Computed values

We ran WC on NiAg3 (P4/mmm) and found that its calculated Eg is 0.0 eV. We ran PBE on epsilon-Ag3Sn (biaxially strained by +1.5% in the (001) plane) (remark: doubtful) and found that its energy relative to the unstrained structure is 2.052 meV/atom. We ran PBE on ScGa2AlO6 (R3) and found that its ΔEf is -2.5 eV/atom. We ran HSE06@PBE on Ag2GaAlO4 (C2/m) (at 15 GPa) and found that its calculated minimum vertical band gap is 3.116 eV. When TcO3 (Pm-3m) is calculated with PBE (remark: doubtful), the DOS within ~0.2 eV of EF is 0.257 states/eV per atom. When RuTe2 (Pa-3) is calculated with SevenNet-l3i5 (machine-learned potential) (remark: without LO-TO splitting), the top zone-centre optical mode is 191 cm⁻¹. Measurements on RuTe2 (Pa-3) find a highest zone-centre phonon of 247 cm⁻¹ (single crystal, 80 K, far-infrared reflectance peak). When CoZrN2Cl (F222) (biaxially strained by +2.4% in the (001) plane) is calculated with MACE-MPA-0 (machine-learned potential) (remark: doubtful), the volume per atom is 15 Å³ per atom. We ran PBEsol on ordered Ta0.5Nb0.5N (Imm2) and found that its CBM effective mass is 0.45 m_e. We ran PBE on Zr7C3N4 (C2/m) (biaxially strained by -1.6% in the (001) plane) and found that its cell length a is 14.11 Å, its length of lattice vector b is 3.234 Å, its cell length c is 8.097 Å, its density is 7.066 g/cm^3, its mean nearest-neighbour distance is 2.289 Å and its distance from nitrogen to the closest atom in its first coordination shell is 2.294 Å. We ran PBEsol on TiReSe4 (P-6m2) and found that its calculated Eg is 0.0 eV. When ordered MoSe1.5Te0.5 (P3m1) is calculated with GW (G0W0@PBE) (remark: doubtful), the calculated minimum vertical band gap is 1.575 eV. Experiment gives MoSe1.5Te0.5 (alloy, P63/mmc) an optical gap of 1.42 eV (1 layer, photoluminescence peak). When Sc2AsPO8 (I-4m2) (+3% uniaxial strain along [100], other dimensions held) is calculated with r2SCAN, the direction-averaged hole mass mh (harmonic mean) is 3.252 m_e. When AgGaSeTe (P3m1) (-2.4% strain applied along the [0001] axis) is calculated with PBE+D3(BJ), the DOS within ~0.2 eV of EF is 0.351 states/eV per atom and the mean Fermi velocity ⟨vF⟩ is 6.221 10⁵ m/s. We ran SevenNet-0 (machine-learned potential) on TeMoO6 (P4mm) and found that its volume per atom is 14 Å³ per atom. We ran HSE06@PBE on Ba2SrO3 (P-3m1) (external pressure of 4 GPa) and found that its calculated Eg is 3.8 eV. We ran r2SCAN on TiWCP (R3m) and found that its DOS within ~0.2 eV of EF is 0.505 states/eV per atom and its mean Fermi velocity ⟨vF⟩ is 4.064 10⁵ m/s. We ran PBE on MnFeCo2 (P2/m) (remark: doubtful) and found that its DOS within ~0.2 eV of EF is 0.903 states/eV per atom. When In4N3Sb (P3m1) (external pressure of 2 GPa) is calculated with r2SCAN, the volume per atom is 19 Å³ per atom. When cubic BaZrO3 (Pm-3m) (+1.6% biaxial strain in the (110) plane) is calculated with rigid-ion Morse (force field), the volume per atom is 15 Å³ per atom. As measured, unstrained BaZrO3 (Pm-3m) has a volume of 14.73 Å³/atom (diffraction). We ran PBEsol on chalcopyrite CuGaSe2 and found that its density is 5.568 g/cm^3, its mean nearest-neighbour distance is 2.402 Å, its cell length a is 5.590 Å, its cell length c is 11.12 Å and its Se-site bond length averaged over the 4 nearest neighbours is 2.416 Å. Experimentally, it has a density of 5.56 g/cm³ (chalcopyrite) and a = 5.59, c = 10.974 Å (chalcopyrite). When Fe3PtNi (P4mm) (+1.6% strain applied along the [001] axis) is calculated with PBEsol, the DOS spin polarization near EF is -42.72 %, the largest atomic spin magnetic moment is 2.761 μB and the applied uniaxial stress (σ > 0 for tension) is 2.009 GPa. When ordered Sc0.75In0.25N (Cmmm) (biaxially strained by -1.2% in the (001) plane) is calculated with HSE06, the calculated Eg is 1.8 eV. We ran PBEsol on Sc2GaAl2N5 (R3m) (with the lattice vectors of In2GaAl2N5) and found that its direction-averaged hole mass mh (harmonic mean) is 0.708 m_e. We ran PBEsol on TiCrC2 (R-3m) (biaxially strained by +0.75% in the (11-20) plane) and found that its volume per atom is 9 Å³ per atom.